[optB88-vdW] Sn2Si2Ge (R3m) (remark: doubtful: it includes the strain energy of another functional's geometry): formation energy = 0.14 eV per atom
[HISS] inverse spinel Cd2SnO4 (No. 74): calculated smallest direct gap = 2.812 eV
[SOGGA] monoclinic PbCO2Cl (No. 12), -2% biaxial strain parallel to (010): calculated band gap = 2.85 eV
[DFT (LDA)] orthorhombic CoNiB2 (No. 38): density of states within about 0.2 eV of the Fermi level = 0.515 states/eV per atom, mean Fermi velocity = 3.278 10⁵ m/s
[rigid-ion Morse (force field)] monoclinic MgSnO3 (No. 11): lowest optical phonon at the zone centre (negative if imaginary) = 95.05 cm⁻¹
[HISS] tetragonal Al3N2Sb (No. 119) (remark: without LO-TO splitting): highest zone-center phonon = 759 cm⁻¹
[DFT-PBEsol] tetragonal BaAu2Ga2 (No. 139), uniaxial strain ε = +1.5% along [001]: density of states within about 0.2 eV of the Fermi level = 0.573 states/eV per atom, energy relative to the unstrained cell = 0.654 meV/atom, uniaxial stress, positive in tension = 0.584 GPa
[DFT (r2SCAN)] tetragonal BaScPt2Zn (No. 119): calculated band gap = 0.00 eV
[DFT-PBEsol] tetragonal CoNi3 (No. 139): density of states within about 0.2 eV of the Fermi level = 1.273 states/eV per atom, mean Fermi velocity = 2.562 10⁵ m/s, spin polarisation near the Fermi level = -74.79 %, largest spin moment on one atom = 1.730 μB; vs measured: CoNi3 (alloy, Fm-3m): ordered moment = 1.9 μB (for Co, neutron diffuse scattering)
[GW (G₀W₀@HSE06)] monoclinic Cd4SSe3 (No. 8): calculated smallest direct gap = 1.976 eV
[DFT (r2SCAN)] CsRbLiInH6 (P3m1), -1.6% biaxial strain in the (0001) plane: volume = 16.6 Å³ per atom
[PET-OMat-S (machine-learned potential)] YCoP2 (I-4m2): bulk modulus = 124 GPa
[DFT-PBEsol] trigonal TiTa3Nb2C3 (No. 156): density of states within about 0.2 eV of the Fermi level = 0.540 states/eV per atom
[DFT-PBEsol] Li2HgSnTeSe3 (Cm): electron effective mass = 0.11 electron masses
[DFT-PBEsol] trigonal Pd2Cd3 (No. 164): volume = 19.1 Å³ per atom
[DFT (r2SCAN)] rhombohedral AgNa2YCl6 (No. 146) (remark: without LO-TO splitting): highest zone-center phonon = 270 cm⁻¹
[DFT (LDA)] trigonal Ba3STe2 (No. 164): elastic constant C13 = 30.30 GPa, elastic constant C33 = 56.94 GPa, elastic constant C44 = 32.78 GPa, Poisson's ratio (Hill average) = 0.268, longitudinal speed of sound in a polycrystal = 3.612 km/s, transverse speed of sound in a polycrystal = 2.034 km/s
[GFN1-xTB (tight binding)] orthorhombic In3Al2NAs4 (No. 44) (remark: without LO-TO splitting): highest zone-center phonon = 554 cm⁻¹
[DFT (r2SCAN)] ScGa2 (P21/m): calculated band gap = 0.00 eV
[DFT (r2SCAN)] Ta2GeSi3 (P4mm): formation energy = -0.31 eV per atom
[PET-MAD-S 1.6 (machine-learned potential)] MgZn5S4Te2 (P3m1): volume = 23.0 Å³ per atom
[hybrid DFT (HSE06)] CdZn2S2Se (I-4m2), at 2 GPa: calculated smallest direct gap = 2.542 eV
[DFT (r2SCAN)] orthorhombic Hf3SiC (No. 63): volume = 16.4 Å³ per atom
[DFT (r2SCAN)] tetragonal Ti2Nb4Ni5Ru (No. 107): volume = 14.1 Å³ per atom
[optB88-vdW] D022-Mn3Ga (I4/mmm), +2% uniaxial strain along [001]: density of states within about 0.2 eV of the Fermi level = 0.786 states/eV per atom, mean Fermi velocity = 2.856 10⁵ m/s, spin polarisation near the Fermi level = -55.98 %, largest spin moment on one atom = 2.952 μB; vs measured: unstrained Mn3Ga (I4/mmm): ordered moment = 3 μB (powder, for Mn, neutron diffraction)
[PET-OMAD-S (machine-learned potential)] cubic AgCuSb (No. 216): lowest optical phonon at the zone centre (negative if imaginary) = 91.32 cm⁻¹
[DFT (r2SCAN)] monoclinic ScInAl2N4 (No. 12), at 4 GPa: volume = 10.0 Å³ per atom
[AM05] Ti2TaW5 (C2/m), +3% biaxial strain in the (001) plane: density of states within about 0.2 eV of the Fermi level = 0.857 states/eV per atom
[HSE06+D3] orthorhombic Br3F (No. 36), at 6 GPa: calculated smallest direct gap = 2.800 eV
[hybrid DFT (HSE06)] Hf2Zr8CuAu (I4/mmm): volume = 21.8 Å³ per atom
[DFT (r2SCAN)] B20 NiSi (remark: without LO-TO splitting): highest zone-center phonon = 391 cm⁻¹; vs measured: NiSi (Pnma): highest zone-centre phonon = 398 cm⁻¹ (film, Raman scattering at room temperature)
[DFT (r2SCAN)] orthorhombic Ba2La2NaAgS6 (No. 38) (remark: doubtful: the cell and its end members may not have kept one structure): energy of mixing from BaLaAgS3 and BaLaNaS3 in the Cmcm structure = -0.090 meV/atom